* VSn2O6 (No. 136): PBEsol (remark: not the ground state) volume 11 Å^3/atom
* Ti3FeTe6 (No. 148): r2SCAN volume 24 Å^3/atom
* Au7AgCuSn3 (Imm2), +1.2% uniaxial strain along [010]: PBEsol volume 18 Å^3/atom
* HgTe (No. 194): r2SCAN (remark: doubtful: it relaxed to a cell whose proportions differ from the given one's by over 8%) volume 37 Å^3/atom; vs experiment: HgTe (F-43m): volume 33.70 Å³/atom (diffraction)